Simulation summary

compound & space group & expt. & method & remark & result \\
\hline
ordered Ta$_{0.5}$Nb$_{2.5}$Cd$_{2}$ & Cmmm & - & PET-MAD-S 1.6 (machine-learned potential) & - & arithmetic mean of the Voigt and Reuss shear moduli 41.55 GPa; Young's modulus E in the Hill approximation 110.1 GPa; frequency of the highest optical mode at Γ in the computed cell 214.5 cm⁻¹; excess enthalpy over a mechanical mixture of I4/mmm Ta$_{3}$Cd$_{2}$ and I4/mmm Nb$_{3}$Cd$_{2}$ -1.274 meV/atom; Voigt-Reuss-Hill Poisson ratio ν$_{VRH}$ 0.325; aggregate compressional wave velocity V$_{P}$ 4.122 km s⁻¹ \\
Pd$_{3}$Sb$_{2}$ & Ibam & - & MACE-MPA-0 (machine-learned potential) & - & arithmetic mean of the Voigt and Reuss shear moduli 23.96 GPa; Young's modulus E in the Hill approximation 66.57 GPa; Voigt-Reuss-Hill Poisson ratio ν$_{VRH}$ 0.390; aggregate compressional wave velocity V$_{P}$ 3.705 km s⁻¹; polycrystalline transverse sound velocity 1.576 km s⁻¹; elastic-constant Debye temperature T$_{D}$ 197.5 K \\
Sc$_{4}$CuAg$_{3}$O$_{8}$ & Imm2 & - & SevenNet-0 (machine-learned potential) & - & arithmetic mean of the Voigt and Reuss shear moduli 36.33 GPa; Young's modulus E in the Hill approximation 99.44 GPa; frequency of the highest optical mode at Γ in the computed cell 658.3 cm⁻¹; excess enthalpy over a mechanical mixture of P63/mmc ScCuO$_{2}$ and P63/mmc ScAgO$_{2}$ 7.302 meV/atom; Voigt-Reuss-Hill Poisson ratio ν$_{VRH}$ 0.368; aggregate compressional wave velocity V$_{P}$ 5.806 km s⁻¹ \\
MnBe$_{5}$Te$_{6}$ & Cm & - & MACE-MPA-0 (machine-learned potential) & - & arithmetic mean of the Voigt and Reuss shear moduli 31.66 GPa; Young's modulus E in the Hill approximation 80.65 GPa; frequency of the highest optical mode at Γ in the computed cell 501.8 cm⁻¹; excess enthalpy over a mechanical mixture of F$\bar{4}$3m BeTe and F$\bar{4}$3m MnTe 34.18 meV/atom; Voigt-Reuss-Hill Poisson ratio ν$_{VRH}$ 0.274; aggregate compressional wave velocity V$_{P}$ 4.547 km s⁻¹ \\
K4InCl5 & I4/m & - & PET-OMAD-S (machine-learned potential) & - & arithmetic mean of the Voigt and Reuss shear moduli 8.84 GPa; Young's modulus E in the Hill approximation 22.97 GPa; elastic stiffness constant C$_{11}$ 37.88 GPa; elastic stiffness constant C$_{12}$ 11.72 GPa; elastic stiffness constant C$_{13}$ 7.33 GPa; elastic stiffness constant C$_{33}$ 43.15 GPa \\
Ti2RhPtCuAgAl2 & I-4 & - & PET-OMat-S (machine-learned potential) & - & arithmetic mean of the Voigt and Reuss shear moduli 36.89 GPa; Young's modulus E in the Hill approximation 102.5 GPa; frequency of the highest optical mode at Γ in the computed cell 312.4 cm⁻¹; excess enthalpy over a mechanical mixture of P$\bar{4}$m2 Ti$_{2}$RhPtCu$_{2}$Al$_{2}$ and P$\bar{4}$m2 Ti$_{2}$RhPtAg$_{2}$Al$_{2}$ 1.929 meV/atom; Voigt-Reuss-Hill Poisson ratio ν$_{VRH}$ 0.389 \\
Tl$_{2}$ZnSnSe$_{4}$ & I$\bar{4}$2m & - & DFT-PBEsol & - & arithmetic mean of the Voigt and Reuss shear moduli 15.30 GPa; Young's modulus E in the Hill approximation 39.46 GPa; elastic stiffness constant C$_{11}$ 47.93 GPa; elastic stiffness constant C$_{12}$ 19.48 GPa; elastic stiffness constant C$_{13}$ 18.19 GPa \\
MgGa$_{2}$Se$_{4}$ & P$\bar{4}$2m & - & SevenNet-0 (machine-learned potential) & - & arithmetic mean of the Voigt and Reuss shear moduli 18.54 GPa; Young's modulus E in the Hill approximation 47.60 GPa; elastic stiffness constant C$_{11}$ 58.31 GPa; elastic stiffness constant C$_{12}$ 34.64 GPa; elastic stiffness constant C$_{13}$ 26.49 GPa; elastic stiffness constant C$_{33}$ 44.20 GPa \\
Cs2LiFeCl6 & Fm-3m & - & PET-OMat-S (machine-learned potential) & not the ground state & arithmetic mean of the Voigt and Reuss shear moduli 6.94 GPa; Young's modulus E in the Hill approximation 18.85 GPa; elastic stiffness constant C$_{11}$ 24.72 GPa; elastic stiffness constant C$_{12}$ 20.71 GPa; elastic stiffness constant C$_{44}$ 14.86 GPa; Voigt-Reuss-Hill Poisson ratio ν$_{VRH}$ 0.357 \\
Pd$_{5}$Au & Cmmm & - & PET-OMat-S (machine-learned potential) & - & arithmetic mean of the Voigt and Reuss shear moduli 34.41 GPa; Young's modulus E in the Hill approximation 96.31 GPa; Voigt-Reuss-Hill Poisson ratio ν$_{VRH}$ 0.399; aggregate compressional wave velocity V$_{P}$ 4.004 km s⁻¹; polycrystalline transverse sound velocity 1.639 km s⁻¹; elastic-constant Debye temperature T$_{D}$ 220.3 K \\
Rh$_{2}$Co$_{3}$Ni & C2/m & - & SevenNet-l3i5 (machine-learned potential) & - & arithmetic mean of the Voigt and Reuss shear moduli 93.13 GPa; Young's modulus E in the Hill approximation 245.2 GPa; Voigt-Reuss-Hill Poisson ratio ν$_{VRH}$ 0.317; aggregate compressional wave velocity V$_{P}$ 5.883 km s⁻¹; polycrystalline transverse sound velocity 3.048 km s⁻¹; elastic-constant Debye temperature T$_{D}$ 441.4 K \\
Cs$_{2}$MgSi & Cmcm & - & DFT-r2SCAN & - & arithmetic mean of the Voigt and Reuss shear moduli 5.50 GPa; Young's modulus E in the Hill approximation 14.49 GPa; Voigt-Reuss-Hill Poisson ratio ν$_{VRH}$ 0.318; aggregate compressional wave velocity V$_{P}$ 2.571 km s⁻¹; polycrystalline transverse sound velocity 1.328 km s⁻¹; elastic-constant Debye temperature T$_{D}$ 127.0 K \\
BaSr$_{2}$Zn$_{4}$ & Immm & - & PET-OMat-S (machine-learned potential) & - & arithmetic mean of the Voigt and Reuss shear moduli 10.26 GPa; Young's modulus E in the Hill approximation 27.05 GPa; Voigt-Reuss-Hill Poisson ratio ν$_{VRH}$ 0.319; aggregate compressional wave velocity V$_{P}$ 2.958 km s⁻¹; polycrystalline transverse sound velocity 1.526 km s⁻¹; elastic-constant Debye temperature T$_{D}$ 162.1 K \\
ZrNi$_{2}$Cu & I4/mmm & - & EAM (force field) & - & arithmetic mean of the Voigt and Reuss shear moduli 37.13 GPa; Young's modulus E in the Hill approximation 101.3 GPa; elastic stiffness constant C$_{11}$ 146.8 GPa; elastic stiffness constant C$_{12}$ 92.98 GPa; elastic stiffness constant C$_{13}$ 129.1 GPa; elastic stiffness constant C$_{33}$ 180.2 GPa \\
HfZrO & P3m1 & - & MACE-MPA-0 (machine-learned potential) & - & arithmetic mean of the Voigt and Reuss shear moduli 71.30 GPa; Young's modulus E in the Hill approximation 188.6 GPa; elastic stiffness constant C$_{11}$ 287.3 GPa; elastic stiffness constant C$_{12}$ 135.1 GPa; elastic stiffness constant C$_{13}$ 127.3 GPa; elastic stiffness constant C$_{33}$ 249.1 GPa \\
cubic spinel Ge$_{3}$N$_{4}$ & - & shear modulus = 188 GPa (laser ultrasonics) & DFT-r2SCAN & - & arithmetic mean of the Voigt and Reuss shear moduli 180.1 GPa; Young's modulus E in the Hill approximation 435.2 GPa; elastic stiffness constant C$_{11}$ 404.6 GPa; elastic stiffness constant C$_{12}$ 171.2 GPa; elastic stiffness constant C$_{44}$ 240.8 GPa; Voigt-Reuss-Hill Poisson ratio ν$_{VRH}$ 0.209 \\